{"formula": "InGaAl2O6", "sg": "R-3, #148", "case": "-0.5% uniaxial strain along [0001]", "xc": "hybrid DFT (HSE06)", "theoretical smallest direct gap [eV]": 5.255}
{"formula": "chalcopyrite AIS", "sg": "I-42d, #122", "case": "-1.5% biaxial strain in the (001) plane", "xc": "GAM", "theoretical smallest direct gap [eV]": 0.947, "experiment": "unstrained AgInS2 (chalcopyrite, I-42d): band gap 1.87 eV (300 K)"}
{"formula": "half-Heusler ZrIrSb", "xc": "DFT (PBEsol)", "theoretical smallest direct gap [eV]": 1.792, "experiment": "smallest direct gap 1.9 eV (powder, diffuse reflectance)"}
{"formula": "Sn3Pb3S2Se4", "sg": "C2, #5", "case": "-1% biaxial strain in the (010) plane", "xc": "DFT (r2SCAN)", "remark": "doubtful: the gap is so narrow that the bands may be crossed or inverted", "theoretical smallest direct gap [eV]": 0.040}
{"formula": "Mg4CdSSe4", "sg": "Imm2, #44", "xc": "DD-RSH-CAM", "theoretical smallest direct gap [eV]": 3.956}
{"formula": "Cu2GeS2Te", "sg": "Imm2, #44", "case": "-2% uniaxial strain along [010]", "xc": "hybrid DFT (HSE06)", "theoretical smallest direct gap [eV]": 1.338, "total energy per atom referenced to zero strain [meV atom⁻¹]": 2.585, "uniaxial stress σ (positive in tension) [GPa]": -1.959}
{"formula": "In2AlGa3As6", "sg": "P1, #1", "xc": "DFT (PBEsol)", "theoretical smallest direct gap [eV]": 0.313}
{"formula": "magnesium metaphosphate", "sg": "P-31m, #162", "case": "on the lattice of MgAs2O6", "xc": "DFT (r2SCAN)", "theoretical smallest direct gap [eV]": 4.686}
{"formula": "CsLiH2", "sg": "R3m", "xc": "B3LYP", "theoretical smallest direct gap [eV]": 4.019}
{"formula": "rock-salt aluminum nitride", "case": "+2.4% shear strain between [110] and [001]", "xc": "TPSSh", "theoretical smallest direct gap [eV]": 6.616, "experiment": "AlN (F-43m): smallest direct gap 5.93 eV (film, spectroscopic ellipsometry)"}
{"formula": "Ag3SiF7", "sg": "Cm, #8", "case": "+3% biaxial strain in the (100) plane", "xc": "hybrid DFT (HSE06)", "theoretical smallest direct gap [eV]": 3.333}
{"formula": "PbZn4SSe4", "sg": "R3m", "case": "on the lattice of CdZn4SSe4", "xc": "HSE12s", "theoretical smallest direct gap [eV]": 1.856}
{"formula": "ZnHgTi2O6", "sg": "R3, #146", "case": "+2.4% uniaxial strain along [0001], other dimensions held", "xc": "hybrid DFT (HSE06)", "theoretical smallest direct gap [eV]": 3.942}
{"formula": "Pb4SSe2Te", "sg": "P4/mmm, #123", "case": "+1% biaxial strain in the (001) plane", "xc": "hybrid DFT (HSE06)", "theoretical smallest direct gap [eV]": 0.642}
{"formula": "BaAg2GeS2Te2", "sg": "C2", "xc": "PBEsol+D3", "theoretical smallest direct gap [eV]": 0.238}
{"formula": "BeO", "sg": "P63/m", "xc": "SCAN", "theoretical smallest direct gap [eV]": 7.071, "experiment": "BeO (P63mc): band gap 10.4 eV"}
{"formula": "strontium lutetium oxide", "sg": "Fd-3m, #227", "xc": "DD-RSH-CAM", "theoretical smallest direct gap [eV]": 6.862}
{"formula": "TiSO", "sg": "P21212, #18", "xc": "hybrid DFT (HSE06)", "theoretical smallest direct gap [eV]": 1.273}
{"formula": "Ga4TeSeS2", "sg": "Cm, #8", "case": "-1% biaxial strain in the (100) plane", "xc": "r2SCAN+D3(BJ)", "theoretical smallest direct gap [eV]": 1.579}
{"formula": "KH2PO3S", "sg": "Cm, #8", "xc": "r2SCAN50", "theoretical smallest direct gap [eV]": 8.796}
{"formula": "Cu2AlGaTe4", "sg": "I-4", "xc": "DD-RSH-CAM", "theoretical smallest direct gap [eV]": 1.883, "experiment": "Cu2AlGaTe4 (alloy, I-42d): band gap 1.65 eV (film, optical absorption)"}
{"formula": "Ge2C", "sg": "I-4m2, #119", "xc": "hybrid DFT (HSE06)", "remark": "doubtful", "theoretical smallest direct gap [eV]": 0.388}
{"formula": "Sr2SCl2", "sg": "R-3m, #166", "xc": "rev-vdW-DF2", "theoretical smallest direct gap [eV]": 4.050}
{"formula": "Sr2TiSnO6", "sg": "C2/m, #12", "xc": "hybrid DFT (HSE06)", "theoretical smallest direct gap [eV]": 4.695}
{"formula": "CaAuF5", "sg": "P-1", "case": "-1% biaxial strain in the (001) plane", "xc": "hybrid DFT (HSE06)", "theoretical smallest direct gap [eV]": 4.671}
{"formula": "B3 beryllium selenide", "case": "at 5 GPa", "xc": "DSH", "theoretical smallest direct gap [eV]": 6.434, "experiment": "BeSe (zincblende, F-43m) at ambient pressure: smallest direct gap 5.5 eV (direct gap at zone centre)"}
{"formula": "zinc telluride", "sg": "P6422, #181", "case": "+2.25% uniaxial strain along [0001], other dimensions held", "xc": "hybrid DFT (HSE06)", "theoretical smallest direct gap [eV]": 1.324, "total energy per atom referenced to zero strain [meV atom⁻¹]": 3.774, "uniaxial stress σ (positive in tension) [GPa]": 2.029, "experiment": "unstrained ZnTe (zincblende, F-43m): band gap 2.3 eV"}
{"formula": "TiNH", "sg": "F-43m, #216", "case": "+4.5% shear strain between [001] and [110]", "xc": "hybrid DFT (HSE06)", "theoretical smallest direct gap [eV]": 1.577, "total energy per atom referenced to zero strain [meV atom⁻¹]": 1.113, "shearing stress (τ) [GPa]": 1.721}
{"formula": "AlB2N3", "sg": "Imm2", "case": "-1.5% uniaxial strain along [010]", "xc": "hybrid DFT (HSE06)", "theoretical smallest direct gap [eV]": 4.906}
{"formula": "ordered In0.5Ga0.5N", "sg": "R-3m, #166", "case": "at 6 GPa", "xc": "vdW-DF-C09", "theoretical smallest direct gap [eV]": 0.555, "experiment": "In0.5Ga0.5N (alloy, wurtzite, P63mc): band gap 1.75 eV (film, 295 K, optical absorption)"}
{"formula": "CuCdAlS3", "sg": "Cm, #8", "xc": "r2SCAN+D3(BJ)-ATM", "theoretical smallest direct gap [eV]": 1.144}
{"formula": "SnGe2Si3N8", "sg": "R-3m, #166", "xc": "ωB97X", "theoretical smallest direct gap [eV]": 8.464}